## chalcopyrite AgInSe2 (space group I-42d)
r²SCANh results
calculated E_g: 0.97 eV
experiment: band gap 1.24 eV (chalcopyrite)

## CoP2 (space group P2_1/c), with r2SCAN cell and atomic positions
CAM-B3LYP results
calculated E_g: 3.06 eV
experiment: band gap 0.34 eV (powder, temperature dependence of resistivity)